Simulation summary

Crystal  Space group  Method  Remark  Result  experiment
cesium monofluorophosphate (Cs2PO3F)  Pnma  DFT-r2SCAN  -  electronic permittivity 2.39; ionic permittivity 4.18; refractive index 1.55; birefringence 0.028; reflectance below the gap 0.046; electronic polarisability 11.1 Å³ per formula unit  -
cesium plutonyl chloride (Cs2PuO2Cl4)  C2/m  DFT-HSE06  -  electronic permittivity 2.80; refractive index 1.67; birefringence 0.100; reflectance below the gap 0.063; electronic polarisability 22.7 Å³ per formula unit  -
RbSc3F10  Pmma  DFT-r2SCAN  has imaginary modes  electronic permittivity 2.34; refractive index 1.53; birefringence 0.034; reflectance below the gap 0.044; electronic polarisability 14.6 Å³ per formula unit; highest polar longitudinal frequency 649 cm-1  -
Sc2P3N7  P-421m  DFT-HSE06  -  electronic permittivity 5.11; refractive index 2.26; birefringence 0.056; reflectance below the gap 0.150; electronic polarisability 17.2 Å³ per formula unit  -
La2SrSe4  I-42d  r2SCAN and r2SCAN+rVV10  -  electronic permittivity 7.43; ionic permittivity 11.2; refractive index 2.73; birefringence 0.014; reflectance below the gap 0.215; electronic polarisability 30.9 Å³ per formula unit  -
TiFe2Ba3O9  P6_3mc  DFT-HSE06  -  electronic permittivity 6.23; refractive index 2.50; birefringence 0.058; reflectance below the gap 0.183; electronic polarisability 29.7 Å³ per formula unit  -
In3TlS5  C2/m  DFT-r2SCAN  -  electronic permittivity 6.99; ionic permittivity 17.4; refractive index 2.64; birefringence 0.095; reflectance below the gap 0.204; electronic polarisability 34.8 Å³ per formula unit  -
rocksalt manganese sulfide  -  r2SCAN and HSE06  -  electronic permittivity 7.02; ionic permittivity 15.5; refractive index 2.65; birefringence 0.000; reflectance below the gap 0.204; electronic polarisability 5.50 Å³ per formula unit  electronic permittivity 6.8 (powder, analysis of reststrahlen reflectance), refractive index 2.71 (alabandite, at 671 nm)
HgAg2GeTe2S2  C2  r2SCAN and r2SCAN+rVV10  -  electronic permittivity 10.5; ionic permittivity 5.56; refractive index 3.24; birefringence 0.199; reflectance below the gap 0.279; electronic polarisability 38.4 Å³ per formula unit  -
Rh2ZrHfSb2  R3m  DFT-HSE06  -  electronic permittivity 14.0; refractive index 3.74; birefringence 0.000; reflectance below the gap 0.334; electronic polarisability 24.0 Å³ per formula unit  -
BiCO3F  P-62m  DFT-HSE06  -  electronic permittivity 3.97; refractive index 1.99; birefringence 0.215; reflectance below the gap 0.110; electronic polarisability 8.39 Å³ per formula unit  -
RbCON4H  P-1  DFT-r2SCAN  -  electronic permittivity 2.39; ionic permittivity 2.16; refractive index 1.55; birefringence 0.228; reflectance below the gap 0.046; electronic polarisability 8.48 Å³ per formula unit  -
lithium manganese hydroxysulfate (LiMn(SO4)(OH))  P2_1/c  r2SCAN+U and HSE06  -  electronic permittivity 2.58; ionic permittivity 4.13; refractive index 1.61; birefringence 0.015; reflectance below the gap 0.054; electronic polarisability 7.86 Å³ per formula unit  -
NiHfGe  F-43m  DFT-r2SCAN  -  electronic permittivity 17.7; ionic permittivity 4.43; refractive index 4.20; birefringence 0.000; reflectance below the gap 0.379; electronic polarisability 9.96 Å³ per formula unit  -
LiNaB2N2H10  P-1  DFT-HSE06  -  electronic permittivity 2.33; refractive index 1.53; birefringence 0.026; reflectance below the gap 0.043; electronic polarisability 10.2 Å³ per formula unit  -
SrLaFeRuO6  Pc  DFT-HSE06  -  electronic permittivity 6.19; refractive index 2.49; birefringence 0.055; reflectance below the gap 0.182; electronic polarisability 18.5 Å³ per formula unit  -
Sr3Ga3TaSi2O14  P321  DFT-HSE06  -  electronic permittivity 3.10; refractive index 1.76; birefringence 0.051; reflectance below the gap 0.076; electronic polarisability 29.9 Å³ per formula unit  -
LiBa2B5O10  P21/m  DFT-r2SCAN  -  electronic permittivity 2.81; ionic permittivity 5.48; refractive index 1.68; birefringence 0.035; reflectance below the gap 0.064; electronic polarisability 18.8 Å³ per formula unit  -
SnRbIO6  P6_322  DFT-r2SCAN  -  electronic permittivity 2.83; ionic permittivity 3.64; refractive index 1.68; birefringence 0.222; reflectance below the gap 0.065; electronic polarisability 14.0 Å³ per formula unit  -
cotunnite (lead chloride)  -  DFT-HSE06  -  electronic permittivity 4.55; refractive index 2.13; birefringence 0.054; reflectance below the gap 0.131; electronic polarisability 10.0 Å³ per formula unit  electronic permittivity 4.5 (square of refractive index), refractive index 2.217 (293 K)
RhErSr3O6  R-3c  DFT-HSE06  -  electronic permittivity 4.10; refractive index 2.02; birefringence 0.160; reflectance below the gap 0.115; electronic polarisability 18.8 Å³ per formula unit  -
eldfellite-type NaVS2O8  -  DFT-HSE06  -  electronic permittivity 2.70; refractive index 1.64; birefringence 0.112; reflectance below the gap 0.059; electronic polarisability 12.8 Å³ per formula unit  -
Ti2Cu2Nd2Ba2O11  P4/mmm  DFT-HSE06  -  electronic permittivity 4.98; refractive index 2.23; birefringence 0.121; reflectance below the gap 0.145; electronic polarisability 32.9 Å³ per formula unit  -
strontium amide (Sr(NH2)2)  I4_1/amd  DFT-r2SCAN  has imaginary modes  electronic permittivity 2.67; ionic permittivity 4.75; refractive index 1.63; birefringence 0.014; reflectance below the gap 0.058; electronic polarisability 7.03 Å³ per formula unit  -
Ca2SrBa3Te6  C2/m  r2SCAN and r2SCAN+rVV10  -  electronic permittivity 5.62; ionic permittivity 5.64; refractive index 2.37; birefringence 0.016; reflectance below the gap 0.166; electronic polarisability 66.4 Å³ per formula unit  -
Y13Gd3O24  P1  r2SCAN and HSE06  -  electronic permittivity 3.59; ionic permittivity 9.26; refractive index 1.89; birefringence 0.001; reflectance below the gap 0.095; electronic polarisability 66.7 Å³ per formula unit  -
V3Ba2F12  P-1  DFT-HSE06  -  electronic permittivity 3.62; refractive index 1.90; birefringence 0.889; reflectance below the gap 0.097; electronic polarisability 26.1 Å³ per formula unit  -
Al2GaSb3  Cc  DFT-HSE06  -  electronic permittivity 11.0; refractive index 3.32; birefringence 0.006; reflectance below the gap 0.288; electronic polarisability 31.9 Å³ per formula unit  -
Al3GaP4  P-43m  DFT-r2SCAN  -  electronic permittivity 7.83; ionic permittivity 2.16; refractive index 2.80; birefringence 0.000; reflectance below the gap 0.224; electronic polarisability 27.2 Å³ per formula unit  -
ThOS  P4/nmm  DFT-HSE06  -  electronic permittivity 6.32; refractive index 2.51; birefringence 0.073; reflectance below the gap 0.186; electronic polarisability 8.18 Å³ per formula unit  -
CrGaO3  C2/c  r2SCAN+U and HSE06  -  electronic permittivity 4.09; ionic permittivity 5.12; refractive index 2.02; birefringence 0.107; reflectance below the gap 0.114; electronic polarisability 6.38 Å³ per formula unit  -
C3H3MnNaO6  P213  r2SCAN+U+rVV10 and HSE06  -  electronic permittivity 2.11; ionic permittivity 1.96; refractive index 1.45; birefringence 0.000; reflectance below the gap 0.034; electronic polarisability 12.0 Å³ per formula unit  -